Calculations on trisodium vanadate (Na3VO4) (Pmn2_1) with r2SCAN+rVV10 yield a cell volume per atom of 14 Å³ per atom.

Calculations on Se5 Ta3 Te1 (P3m1) with r2SCAN+rVV10 yield a free-carrier plasma frequency along the direction where it is highest of 4.95 eV and an in-plane averaged ω_p of 4.95 eV.

With DFT-HSE06, we obtain for Ag1 Ca2 Na1 Sb2 (P2_1/m) a total magnetic moment per atom of 0.0 μB per atom.

With r2SCAN+rVV10, we obtain for tin(IV) sulfide (SnS2) (R-3m) a D_calc of 4.38 g/cc, an energy relative to the most stable decomposition products of -86 meV/atom and a cohesion energy of 3.73 eV per atom. Experiment gives SnS2 (P-3m1) a density of 4.5 g/cm³ (288 to 298 K) and a cohesive energy of 3.49 eV per atom (heats of formation).

With DFT-HSE06, we obtain for Br6 Ca1 Mg2 (P-31m) a calculated band-gap energy of 5.5 eV.

Calculations on copper antimony disulphide (CuSbS2) (Cmc2_1) with DFT-r2SCAN yield a high-frequency relative permittivity of 11.08, a wavenumber of the lowest optical phonon at the Γ point of 42 1/cm and a highest zone-centre vibrational frequency including the LO shift of 344 1/cm.

With r2SCAN+rVV10, we obtain for bismuth sulfide bromide (BiSBr) (P4/nmm) a D_calc of 5.88 g/cc, an energy relative to the most stable decomposition products of 157 meV/atom and a cohesion energy of 2.87 eV per atom. When BiSBr (Pnma) is measured, the density is 6.83 g/cm³ (298 K, X-ray).

With DFT-HSE06, we obtain for samarium orthoantimonate (SmSbO4) (P2_1/c) (remark: 4f levels left out) a calculated E_g^dir of 4.28 eV.

Calculations on As2 F18 Na3 Sb1 (P-3) with DFT-r2SCAN yield a high-frequency relative permittivity of 1.85, a wavenumber of the lowest optical phonon at the Γ point of 46 1/cm and a highest zone-centre vibrational frequency including the LO shift of 742 1/cm.

Calculations on I4 Rb1 Tl3 (Pm-3m) with r2SCAN+rVV10 yield a binding energy of the lowest excitonic state corrected for screening by lattice polarisation of 0.0499 eV, a radius of the lowest-energy exciton including ionic screening of 15.9 Å, an energy below which phonons contribute 90% of the ionic screening of 14 meV, a fraction of the lowest exciton's binding energy lost to lattice screening of 51 % and a direct exciton binding energy relative to the highest polar optical phonon energy of 3.56.

With TASK, we obtain for Ag2 Ge1 O6 W1 (R-3) a TASK-calculated energy separation between the lowest direct gap and the fundamental gap of 0.04 eV.

Calculations on Pd4 Pt4 W1 (I4/mmm) with DFT-r2SCAN yield a D_calc of 16.99 g/cc, an energy relative to the most stable decomposition products of -2 meV/atom, a cohesion energy of 5.41 eV per atom and a density of states at the Fermi level of 0.94 per eV per atom.

With isotropic Eliashberg theory in PBEsol, we obtain for Ba2 H4 Rh1 (I4/mmm) a superconducting transition temperature from isotropic Eliashberg theory of 0.0 K.

Calculations on LiCaNiSi (Cmcm) with a learned potential, on a structure that the potential relaxed and DFT didn't yield a MLIP-relaxed volume (no DFT relaxation) of 19.38 Å³ per atom, a MLIP formation energy (MLIP-relaxed structure, no DFT relaxation) of -0.367 eV per atom and a MLIP energy above competing phases (MLIP-relaxed structure, no DFT relaxation) of 74 meV/atom.

Calculations on K1 Pd1 Sb1 (Cmcm) with a learned potential, which relaxed it where DFT didn't yield a relaxed volume (MLIP only) of 25.38 Å³ per atom, a formation energy after relaxation with a machine-learned potential only of -0.557 eV per atom and a MLIP E_hull (MLIP-relaxed structure) of -25 meV/atom.

Calculations on disodium sulfide (Na2S) (R3m) with r2SCAN+rVV10 yield a ΔH_f of -1.2 eV per atom. As measured, Na2S (Fm-3m) has a formation enthalpy of -365 kJ/mol, or -1.26 eV/atom (298 K, thermochemical tables).

With DFT-r2SCAN, we obtain for Al1 Rh1 Zn1 (I4mm) a largest atomic magnetic moment of 0.29 μB, a magnetization of 0.09 T, an absolute DOS spin polarization at E_F of 13 % and an energy gain of the FM state over the most stable alternative spin configuration of 10 meV per magnetic atom.

Calculations on Nb3 Te4 (P6_3/m) with a learned potential, Reuss's bound at 300 K, on a structure that the potential relaxed and DFT didn't yield a K_R (300 K, MLIP) of 65.2 GPa. As measured, Nb3 Te4 (P63/m) has a bulk modulus of 70 GPa (synchrotron powder X-ray diffraction in a diamond anvil cell).

With r2SCAN+rVV10, we obtain for Cl4 Mg1 Ra1 (I4_1/a) a ΔH_f of -2.6 eV per atom.

Calculations on Hg2 Sb1 Sr1 (Cmcm) with DFT-r2SCAN yield a cell volume per atom of 28 Å³ per atom.

Calculations on Cl4 Na1 Nb1 O1 (C2) with r2SCAN+rVV10 yield a total magnetic moment per atom of 0.0 μB per atom.

Calculations on Li2IrAs (F-43m) with DFT-r2SCAN yield a cell volume per atom of 13 Å³ per atom.

Calculations on I2 Lu2 Sn1 (P-3m1) with r2SCAN+rVV10 yield a total magnetic moment per atom of 0.0 μB per atom.

With r2SCAN+rVV10, we obtain for Au1 Ba2 Pt1 Sb2 (P-6m2) a ΔH_f of -1.1 eV per atom.